Within PBE+D3(BJ), BiInTa2Se8 in P2, no. 3 is found to have a heat of formation of -0.5 eV per atom.
VNbC in P3m1, no. 156 was studied in r²SCAN, where its atomic volume equals 13 Å^3/atom.
Within PBE, IrCu in P4/mmm, no. 123 (on the lattice of AlCu) is found to have an average nearest-neighbor distance of 2.611 angstrom and an average distance from the Ir site to its 12 nearest neighbors of 2.695 angstrom.
Within Stillinger-Weber (force field), CdHgSeTe in P3m1, no. 156 is found to have a C44 of 18.58 GPa, an isotropic Poisson ratio (VRH) of 0.310, a longitudinal wave speed c_L in a polycrystal of 3.244 km/s, an aggregate shear-wave velocity V_S of 1.701 km/s and a Debye temperature from elastic wave velocities of 181.0 K.
In3V3N8 in Pm, no. 6 was studied in LDA, where its computed energy gap equals 1.2 eV.
K4CoNi3F12 in Im-3m, no. 229 was studied in PBE+U, where its heat of formation equals -2.7 eV per atom.
Within PBEsol, Cu2AuIn in F-43m, no. 216 (at 16 GPa) (remark: without LO-TO splitting) is found to have a highest Γ-point phonon frequency of 204 cm^-1.
Within PBE, Zn2InAl3O8 in Cm (-3% biaxial strain in the (100) plane) is found to have a lattice parameter a of 17.62 angstrom, a lattice parameter b of 3.084 angstrom, a lattice constant c of 5.380 angstrom, a ρ_calc of 5.191 g/cm^3, an average nearest-neighbor distance of 1.909 angstrom and a distance from aluminum to the closest atom in its first coordination shell of 1.773 angstrom.
TaNbW2S8 in P1, no. 1 (-2% biaxial strain in the (100) plane) was studied in r²SCAN+D3(BJ), where its strain-induced change in total energy equals 14.34 meV atom⁻¹ and its average in-plane stress (tensile positive) equals -6.170 GPa.
TiSiC2 in P63mc was studied in rSCAN, where its effective mass of electrons equals 0.38 m0.
RuPt in P-6m2, no. 187 (at 2 GPa) was studied in r²SCAN, where its N(E) within ~0.2 eV of E_F equals 1.327 states/eV per atom and its mean Fermi speed equals 3.683 10⁵ m/s.
As measured, CuInSe2 (I-42d) has a band gap of 1.0 eV. Within LDA, chalcopyrite copper indium diselenide is found to have a computed energy gap of 0.0 eV.
Within PET-MAD-S 1.6 (machine-learned potential), WP in P-6m2 is found to have a Voigt–Reuss–Hill shear modulus of 130.5 GPa, an E_Hill of 334.1 GPa, a C11 of 374.3 GPa, a C12 of 144.8 GPa, a C13 of 198.6 GPa and a C33 of 486.6 GPa.
In experiments on Au (Fm-3m), the volume is 16.96 Å³/atom (diffraction). bcc gold was studied in optB86b-vdW, where its atomic volume equals 18 Å^3/atom.
Experimentally, GaSb (F-43m) at ambient pressure has a band gap of 0.73 eV (298 K). Within PBEsol, zinc-blende GaSb in F-43m (at 2 GPa) is found to have a computed E_g (direct) of 0.260 eV.
Within WC, MgCd2HgTe4 in Cm, no. 8 (+1.2% uniaxial strain along [001]) is found to have an atomic volume of 35 Å^3/atom.